Simulation summary

Q: What does rVV10 give for rhombohedral ReSTe in R3m?
A: The mean atomic volume is 21.8 A^3/atom.
Experiment gives ReSTe (F-43m) a volume of 21.19 Å³/atom (diffraction).

Task: estimate the MACE-MPA-0 (machine-learned potential) result for monoclinic HfTaC<sub>2</sub> in Cm (-1% biaxial strain in the (001) plane).
Answer: mean atomic volume 11.6 A^3/atom

Task: estimate the DFT-PBEsol result for monoclinic TiNiGeSi in Pm (+1% uniaxial strain along [100]).
Answer: largest Si–ligand distance in the first coordination shell 2.881 Å and mean lateral strain ε<sub>lat</sub> -0.378 %

Q: What does DFT-HSE06 give for tetragonal Pb<sub>2</sub>TiTaO<sub>6</sub> in P4/mmm (remark: doubtful)?
A: The highest spin moment of any atom is 0.000 μ_B.

Q: What does PBE+D3(BJ) give for trigonal TaReS<sub>2</sub>Se<sub>2</sub> in P3m1?
A: The mean density of states in a window of roughly ±0.2 eV centred on E<sub>F</sub> is 0.697 states/eV per atom, the DOS spin polarization near E<sub>F</sub> is 11.70 % and the highest spin moment of any atom is 0.347 μ_B.

Q: What does GFN1-xTB (tight binding) give for 24R-SiC in R3m (at 8 GPa)?
A: The average electron effective mass is 0.60 m0.
As measured, SiC (α, wurtzite, P63mc) at ambient pressure has an electron mass of 0.6 m_e.

Q: What does DFT-PBEsol give for monoclinic Hf<sub>3</sub>NiSi<sub>4</sub> in Pm (on the lattice of Ti3NiSi4)?
A: The nearest-neighbor distance averaged over all atoms is 2.434 Å and the d<sub>avg</sub> (Hf site to first-shell neighbours) is 2.682 Å.

Q: What does DFT-r2SCAN give for monoclinic Hf<sub>6</sub>CN<sub>3</sub> in Pm (-0.75% biaxial strain in the (100) plane) (remark: doubtful)?
A: The E<sub>strained</sub> − E<sub>unstrained</sub> is 2.677 meV/atom.

Q: What does DFT-PBEsol give for rhombohedral ordered CoSi<sub>0.25</sub>Ge<sub>0.75</sub> in R3 (+1% biaxial strain in the (0001) plane)?
A: The lattice parameter a is 6.479 Å, the length of lattice vector c is 7.742 Å, the crystallographic density D<sub>x</sub> is 8.527 g cm⁻³, the nearest-neighbor distance averaged over all atoms is 2.332 Å, the minimum first-shell coordination distance d<sub>min</sub> of Co is 2.288 Å and the largest Co–ligand distance in the first coordination shell is 2.839 Å.

Task: estimate the DFT-PBEsol result for InGa2AlO6 in R3 (+3% uniaxial strain along [0001]).
Answer: calculated band-gap energy 2.52 eV

Task: estimate the DFT-PBE result for rubidium-intercalated graphite (RbC<sub>8</sub>) (-2.25% uniaxial strain along [010]).
Answer: calculated band-gap energy 0.00 eV
In experiments on unstrained RbC8 (Fddd), the band gap is 0 eV (a metal, no gap).

Q: What does SCAN give for orthorhombic Cs<sub>2</sub>SnAs<sub>2</sub> in Ibam (remark: doubtful: it includes the strain energy of another functional's geometry)?
A: The heat of formation is -0.55 eV atom⁻¹.

Task: estimate the PBE+D4 result for orthorhombic In<sub>3</sub>P<sub>2</sub>As in Imm2.
Answer: calculated minimum direct energy gap 0.181 eV

Task: estimate the GFN1-xTB (tight binding) result for Pd in Fm-3m.
Answer: mean atomic volume 15.8 A^3/atom
When Pd (Fm-3m) is measured, the volume is 14.75 Å³/atom (diffraction).

Q: What does DFT (LDA) give for monoclinic ordered BiSbS<sub>1.5</sub>Te<sub>1.5</sub> in Cm?
A: The mean atomic volume is 27.9 A^3/atom.

Task: estimate the PET-OMat-S (machine-learned potential) result for tetragonal NaFeAs in P4/nmm (remark: without LO-TO splitting).
Answer: highest-frequency Γ mode without LO–TO splitting 276 cm-1
As measured, NaFeAs (P4/nmm) has a highest zone-centre phonon of 281 cm⁻¹ (single crystal, polarised Raman scattering).

Task: estimate the DFT-PBEsol result for Pt3Zn3Ga2 in Pmm2.
Answer: crystallographic density D<sub>x</sub> 13.18 g cm⁻³, nearest-neighbor distance averaged over all atoms 2.635 Å, lattice parameter a 4.130 Å, b-axis lattice constant 5.609 Å, length of lattice vector c 5.007 Å and average distance from the Zn site to its 12 nearest neighbors 2.744 Å

Q: What does DFT-PBEsol give for orthorhombic Li<sub>2</sub>CuO<sub>2</sub> in Immm?
A: The mean density of states in a window of roughly ±0.2 eV centred on E<sub>F</sub> is 0.092 states/eV per atom, the DOS spin polarization near E<sub>F</sub> is -3.63 % and the highest spin moment of any atom is 0.558 μ_B.
In the lab, it shows an ordered moment of 0.963 μB (orthorhombic Immm, single crystal, for Cu, 2 K, single-crystal neutron diffraction).

Task: estimate the PBE+U result for rhombohedral Ca<sub>3</sub>FeNiO<sub>6</sub> in R-3c.
Answer: lattice parameter a 9.206 Å and length of lattice vector c 10.57 Å

Task: estimate the Tersoff (force field) result for orthorhombic ordered Si<sub>0.5</sub>Ge<sub>0.5</sub> in Pmma (+2.4% biaxial strain in the (100) plane) (remark: without LO-TO splitting).
Answer: highest-frequency Γ mode without LO–TO splitting 496 cm-1
In experiments on Si0.5Ge0.5 (diamond-type random alloy, Fd-3m), the highest zone-centre phonon is 490 cm⁻¹ (film, 300 K, Raman scattering).

Task: estimate the PET-MAD-S 1.6 (machine-learned potential) result for trigonal Mg<sub>3</sub>S<sub>2</sub>Se in P-3m1 (-2% biaxial strain in the (11-20) plane).
Answer: mean atomic volume 18.1 A^3/atom

Task: estimate the DFT-HSE06 result for brookite TiO<sub>2</sub> (-3% uniaxial strain along [001], other dimensions held).
Answer: calculated minimum direct energy gap 3.778 eV
When unstrained TiO2 (brookite, Pbca) is measured, the band gap is 3.0 eV.

Task: estimate the DFT (LDA) result for TiMoTe4 in P-6m2 (-1.2% biaxial strain in the (0001) plane).
Answer: mean density of states in a window of roughly ±0.2 eV centred on E<sub>F</sub> 0.398 states/eV per atom, E<sub>strained</sub> − E<sub>unstrained</sub> 2.245 meV/atom and mean in-plane normal stress in the tension-positive convention -1.244 GPa

Q: What does DFT-PBEsol give for rhombohedral LiAsF<sub>6</sub> in R-3?
A: The average electron effective mass is 1.12 m0.